Simulation summary

crystal	symmetry	case	theory	result	experiment
cubic iron monoaluminide (FeAl)	Pm$\bar{3}$m, #221	under uniaxial strain of +2% in the [001] direction	r2SCAN	volume 12 Å³/atom	unstrained FeAl (Pm-3m): volume 12.32 Å³/atom (diffraction)
ScAl3C3	P63/mmc	-	r2SCAN	lowest optical phonon at the zone centre (negative if imaginary) 58.80 cm⁻¹	-
tetragonal Sr$_{2}$ZnSn$_{3}$O$_{9}$	P4/mmm, #123	P = 4.5 GPa	r2SCAN	calculated smallest direct gap 1.802 eV	-
trigonal NbMo$_{7}$N$_{8}$	P3m1, #156	-	WC	density of states within about 0.4 eV of the Fermi level 0.442 states/eV per atom	-